Calculated properties

TaV3Pt4Al4 in P-43m, cubic / BEEF-vdW / volume 18 Å³/atom
BaWO4 (barium tungstate) in I4_1/amd, tetragonal / HSE06 / computed band gap 6.0 eV
B3NP2 in Imm2, orthorhombic, -3% uniaxial strain along [010] / LDA / computed smallest direct gap 1.104 eV
Cd2Si2PSb3 in C2, monoclinic / r²SCAN / volume 28 Å³/atom
BiSbV2O8 in P2, monoclinic / HSE06 / lattice constant a 5.343 Å / lattice constant b 5.871 Å / lattice constant c 6.682 Å / density 4.478 g/cm³ / mean distance to the nearest neighbour 1.751 Å / β of the conventional cell 97.31 °
Mo3Au2 in I4/mmm, tetragonal / PBEsol / bulk modulus 224 GPa
Hg8S5Te3 in P3m1, trigonal / PBEsol (remark: without LO-TO splitting) / highest zone-center phonon 269 cm-1
HfPdCu4 in F-43m, cubic / SCAN / formation energy -0.4 eV/atom
8H-zinc(II) sulfide, +1.6% biaxial strain in the (11-20) plane, other dimensions held / PBEsol / lowest optical phonon at the zone centre (negative if imaginary) 33.38 cm⁻¹ / mean electronic relative permittivity 6.097 / long-wavelength refractive index (mean over directions) 2.469 [measured: unstrained ZnS (F-43m): electronic permittivity = 5.13; unstrained ZnS (zincblende, F-43m): refractive index = 2.26 (at 3000 nm)]
Nb2VMo in Fm-3m / HSE06 / computed band gap 0.0 eV
CsH2PO3S in Cm, monoclinic / HSE06 / volume 17 Å³/atom
Pt2Ni3 in R-3m, rhombohedral / PBEsol+DMFT / largest lasting moment of a d shell in the paramagnet 0.479 μB / largest instantaneous moment of a d shell 1.059 μB / mass enhancement of the quasiparticles 2.337
BaAuSn2Ge in I4mm, tetragonal / r²SCAN / computed band gap 0.0 eV
TePCl in P3m1, trigonal / HISS+SOC / computed band gap 1.8 eV
CaLaIrZn in Amm2 / HSE06 / transverse speed of sound in a polycrystal 1.851 km/s / elastic Debye temperature 211.0 K
Co2PdPt5 in I4/mmm / optB86b-vdW / magnetic moment 0.7 μB/atom